Pd4Se5S3 [R3]
functional: SevenNet-0 (machine-learned potential)
volume: 19.1 Å³ per atom

Ga4 S1 Se3 [Cm]
functional: rVV10
volume: 24.8 Å³ per atom

Au4 Ti1 [I4/m]
functional: PET-MAD-S 1.6 (machine-learned potential)
volume: 17.0 Å³ per atom

Mg3CdO4 [Pm-3m]
functional: MACE-MPA-0 (machine-learned potential)
volume: 11.0 Å³ per atom

Ge2 Hf1 O16 Si2 Sn3 [Pmm2]
functional: GGA-PBE
volume: 10.7 Å³ per atom

Mo1 S4 W1 [Cmmm]
functional: GGA-PBEsol
volume: 18.0 Å³ per atom

KI [Fm-3m]
functional: r²SCAN
volume: 44.2 Å³ per atom
expt.: volume 43.78 Å³/atom (diffraction)

MgCdZnO3 [Cm]
functional: GGA-PBEsol
volume: 13.1 Å³ per atom

Ag1 Al3 [R3̄m]
functional: GGA-PBEsol
volume: 16.3 Å³ per atom

As1 In4 N3 [P4̄3m]
functional: DFT-LDA
volume: 17.9 Å³ per atom

rutile-type ZrO₂
functional: MACE-MPA-0 (machine-learned potential)
volume: 13.3 Å³ per atom
expt.: ZrO2 (P21/c): volume 11.74 Å³/atom (diffraction)

N2 Nb1 Ta1 [P6̄m2]
functional: PET-OMAD-S (machine-learned potential)
volume: 10.7 Å³ per atom